Calculated properties

GGA-PBE gives VCr4SiC [Cmc21, No. 36] a volume of 11.0 Å³ per atom. r2SCAN+rVV10 gives ordered Mg0.5Cd0.5Te [I-42d, No. 122] a volume of 34.0 Å³ per atom. SevenNet-0 (machine-learned potential) predicts that HfGeO4 [I41/a] (+2.25% uniaxial strain along [110]) has a lowest optical phonon at the zone centre (negative if imaginary) of 122.0 cm⁻¹. optB88-vdW gives Ga3AsSb2 [I-4m2, No. 119] (remark: doubtful: it includes the strain energy of another functional's geometry) a formation energy of -0.18 eV per atom. DFT-LDA predicts that ZnTiTeO6 [Cm, No. 8] has a mean distance from the Te site to its 6 nearest neighbours of 1.930 Å. GW (G0W0@PBE) gives zinc-blende beryllium telluride a computed band gap of 2.76 eV. Measurements on it find a band gap of 2.7 eV (zincblende). SevenNet-l3i5 (machine-learned potential) predicts that Hf4PtZn [C2/m, No. 12] has a formation energy of -0.48 eV per atom. r2SCAN+D3(BJ) gives In3Ga3S2Se4 [Cm, No. 8] (-3% [100] uniaxial strain, lateral dimensions fixed) a mean distance to the nearest neighbour of 2.467 Å, a shortest distance from Se to its first shell of neighbours of 2.429 Å and a longest distance from Se to its first shell of neighbours of 2.626 Å. PBE+D3 predicts that AlBNAs [P-6m2, No. 187] (biaxial ε_∥ = -0.5%, (0001) plane) has a computed smallest direct gap of 0.842 eV. optB88-vdW predicts that IrSi2 [Fm-3m, No. 225] (+2.4% [001] uniaxial strain, lateral dimensions fixed) has a lowest optical phonon at the zone centre (negative if imaginary) of 225.8 cm⁻¹. GGA-PBEsol predicts that ordered CdS0.6Se0.4 [R3m, No. 160] has a lowest optical phonon at the zone centre (negative if imaginary) of 24.96 cm⁻¹. RPBE gives ordered Hf0.4Zr0.6C [R-3m, No. 166] a density of states within about 0.2 eV of the Fermi level of 0.147 states/eV per atom. GGA-PBE gives Ge3HfO8 [Immm, No. 71] (-0.75% [010] uniaxial strain) a computed band gap of 1.76 eV. GGA-PBE gives W6Ag [Fmmm, No. 69] (biaxial ε_∥ = +1.6%, (100) plane) (remark: doubtful) an energy relative to the unstrained cell of 10.28 meV/atom. GGA-PBEsol gives Cd4ZnO5 [I4/m] (remark: doubtful) a density of states within about 0.2 eV of the Fermi level of 0.043 states/eV per atom. MACE-MPA-0 (machine-learned potential) gives TiZr2O6 [Immm, No. 71] a volume of 10.8 Å³ per atom. RPBE predicts that CaCu5-type YCu5 [P6/mmm] has a computed band gap of 0.00 eV. MACE-MPA-0+D3(BJ) (machine-learned potential) predicts that Li2BiNbO6 [R3, No. 146] (biaxial ε_∥ = +1%, (10-10) plane) has a volume of 11.5 Å³ per atom. vdW-DF2 predicts that Ca2Ag3Ga3 [Pm, No. 6] (biaxial ε_∥ = +3%, (010) plane) has a density of states within about 0.2 eV of the Fermi level of 0.509 states/eV per atom. GGA-PBE predicts that CoNi2Pd [P3m1, No. 156] (remark: doubtful: it includes the strain energy of another functional's geometry) has a formation energy of 0.10 eV per atom. SevenNet-0 (machine-learned potential) gives Sr2TiRuO6 [I4/m, No. 87] (biaxial ε_∥ = +2.4%, (001) plane) an energy relative to the unstrained cell of 9.826 meV/atom and a mean in-plane stress, positive in tension of 5.178 GPa. PET-OMat-S (machine-learned potential) gives HfZrWMo3 [R3m, No. 160] a volume of 18.3 Å³ per atom. SCAN gives Rb2SnAs2 [Ibam, No. 72] (with the lattice vectors of Cs2SnAs2) an electron effective mass of 0.18 electron masses. GGA-PBEsol gives ordered GaP0.25As0.75 [Amm2, No. 38] (biaxial ε_∥ = +3%, (001) plane) a volume of 22.7 Å³ per atom. GGA-PBE gives ordered Hf0.25Ti0.75O2 [Cmmm, No. 65] a hole mass (harmonic mean over directions) of 2.511 m_e. GGA-PBE gives spinel magnesium indate a volume of 13.5 Å³ per atom. PET-MAD-S 1.6 (machine-learned potential) predicts that marcasite ferrous disulfide has a volume of 13.5 Å³ per atom. As measured, it has a volume of 13.61 Å³/atom (diffraction). GGA-PBEsol gives ZnMnTe2 [Pmmm, No. 47] a volume of 22.6 Å³ per atom. GGA-PBEsol gives TaSi2C3 [P3m1, No. 156] (biaxial ε_∥ = +0.5%, (0001) plane) a lattice constant a of 3.173 Å, a lattice constant c of 8.028 Å, a density of 6.481 g/cm³, a mean distance to the nearest neighbour of 1.935 Å, a shortest distance from Ta to its first shell of neighbours of 2.041 Å and a longest distance from Ta to its first shell of neighbours of 2.151 Å. B3LYP predicts that Sn2SeTe [R-3m] (on the lattice of Pb2SeTe) has a computed band gap of 0.87 eV. RPBE predicts that HfNb3 [P-6m2, No. 187] has a density of states within about 0.2 eV of the Fermi level of 1.430 states/eV per atom and a mean Fermi velocity of 3.529 10⁵ m/s. AM05 gives PtNiSi [F-43m, No. 216] a density of states within about 0.2 eV of the Fermi level of 0.601 states/eV per atom and a mean Fermi velocity of 6.709 10⁵ m/s.